First-principles data

We ran PET-MAD-S 1.6+D3(BJ) (machine-learned potential) on Ga3Al4Sb7 [I-4m2] (remark: without LO-TO splitting) and found that its highest optical phonon frequency at Γ is 337 cm⁻¹.

We ran DFT-HSE06 on PdIn [Pm-3m] (+2% biaxial strain in the (111) plane) (remark: without LO-TO splitting) and found that its highest optical phonon frequency at Γ is 150 cm⁻¹.

When Be₂CdS₂Se [Imm2] is calculated with DFT-r2SCAN (remark: without LO-TO splitting), the highest optical phonon frequency at Γ is 559 cm⁻¹.

We ran r2SCAN+D3(BJ) on CuSiO₃ [Pmma] (remark: not the ground state; without LO-TO splitting) and found that its highest optical phonon frequency at Γ is 1093 cm⁻¹.

When BaO [P6₃mc] is calculated with DFT-PBEsol (remark: without LO-TO splitting), the highest optical phonon frequency at Γ is 377 cm⁻¹. As measured, BaO (Fm-3m) has a highest zone-centre phonon of 146 cm⁻¹ (infrared TO mode).

When TiAu5 [Cmmm] (at 20 GPa) is calculated with DFT-r2SCAN (remark: without LO-TO splitting), the highest optical phonon frequency at Γ is 251 cm⁻¹.

We ran DFT-r2SCAN on Ti₂Se [P6₃/mmc] (ε_biax = -1.2% in the (0001) plane) (remark: without LO-TO splitting) and found that its highest optical phonon frequency at Γ is 337 cm⁻¹.

When Cd₂HgSTe₂ [C2] is calculated with DFT (LDA) (remark: without LO-TO splitting), the highest optical phonon frequency at Γ is 261 cm⁻¹.

We ran DFT-r2SCAN on AlB2-type MgB2 [P6/mmm] (+3% shear strain between [1-100] and [11-20]) (remark: without LO-TO splitting) and found that its highest optical phonon frequency at Γ is 708 cm⁻¹.

We ran DFT-PBEsol on In₄CaSrO₈ [F4̄3m] (remark: without LO-TO splitting) and found that its highest optical phonon frequency at Γ is 596 cm⁻¹.

When SnNI [P4/nmm] is calculated with optB88-vdW (remark: without LO-TO splitting), the highest optical phonon frequency at Γ is 576 cm⁻¹.

We ran DFT-PBEsol on K2Ba2BiSb [P-4m2] (remark: without LO-TO splitting) and found that its highest optical phonon frequency at Γ is 127 cm⁻¹.

We ran DFT-PBEsol on Mn₃BeTe₄ [P3m1] (in the unit cell of BeCd₃Te₄) (remark: without LO-TO splitting) and found that its highest optical phonon frequency at Γ is 408 cm⁻¹.

When W2NiAl3 [R-3m] is calculated with PET-OMat-S (machine-learned potential) (remark: without LO-TO splitting), the highest optical phonon frequency at Γ is 570 cm⁻¹.

When TiAg₃F₇ [Cm] (in the unit cell of Ag₃HfF₇) is calculated with DFT-HSE06 (remark: without LO-TO splitting), the highest optical phonon frequency at Γ is 543 cm⁻¹.

When PdSrSb [P6̄m2] (uniaxial strain ε = +1% along [11̄00]) is calculated with DFT-PBEsol (remark: without LO-TO splitting), the highest optical phonon frequency at Γ is 195 cm⁻¹.

When Ti₂CdZnMg₂O₈ [Imm2] is calculated with DFT-HSE06 (remark: without LO-TO splitting), the highest optical phonon frequency at Γ is 742 cm⁻¹.

When Ag₄Au [Immm] is calculated with AM05 (remark: without LO-TO splitting), the highest optical phonon frequency at Γ is 184 cm⁻¹.

When AlMo₂WN₄ [P3m1] is calculated with DFT-PBEsol (remark: without LO-TO splitting), the highest optical phonon frequency at Γ is 785 cm⁻¹.

When InNi₅ [P6̄2m] is calculated with DFT-PBEsol (remark: without LO-TO splitting), the highest optical phonon frequency at Γ is 279 cm⁻¹.

We ran DFT-HSE06 on BiCa₄Te₂Br [I4/mmm] (remark: without LO-TO splitting) and found that its highest optical phonon frequency at Γ is 180 cm⁻¹.

We ran DFT-r2SCAN on PbCaNa₂Br₆ [R3] (remark: without LO-TO splitting) and found that its highest optical phonon frequency at Γ is 186 cm⁻¹.

We ran DFT-r2SCAN on CdPbSrO₂ICl [Cm] (remark: without LO-TO splitting) and found that its highest optical phonon frequency at Γ is 511 cm⁻¹.

We ran DFT-PBEsol on La₂CdSiO₆ [R3̄] (remark: without LO-TO splitting) and found that its highest optical phonon frequency at Γ is 713 cm⁻¹.

When Pt₃RuSr₈ [Pm3̄m] is calculated with DFT-HSE06 (remark: without LO-TO splitting), the highest optical phonon frequency at Γ is 148 cm⁻¹.

When GaIr₃ [I4/mcm] is calculated with PET-OMAD-S (machine-learned potential) (remark: without LO-TO splitting), the highest optical phonon frequency at Γ is 281 cm⁻¹.

We ran DFT-PBEsol on In₂Ag₃Ni [P3̄m1] (remark: without LO-TO splitting) and found that its highest optical phonon frequency at Γ is 165 cm⁻¹.

When Ga₂AgV [P4/mmm] is calculated with PET-OMAD-S (machine-learned potential) (remark: without LO-TO splitting), the highest optical phonon frequency at Γ is 257 cm⁻¹.

We ran HISS on W₃Nb₂V [P4/mmm] (remark: without LO-TO splitting) and found that its highest optical phonon frequency at Γ is 323 cm⁻¹.

When Ga₇NP₆ [R3m] is calculated with PET-OMat-S (machine-learned potential) (remark: without LO-TO splitting), the highest optical phonon frequency at Γ is 559 cm⁻¹.

When GaIn₃N₄ [P4̄3m] is calculated with DFT-HSE06 (remark: without LO-TO splitting), the highest optical phonon frequency at Γ is 624 cm⁻¹.

When In4P2AsSb [P3m1] (-3% biaxial strain in the (0001) plane) is calculated with PET-OMAD-S (machine-learned potential) (remark: without LO-TO splitting), the highest optical phonon frequency at Γ is 320 cm⁻¹.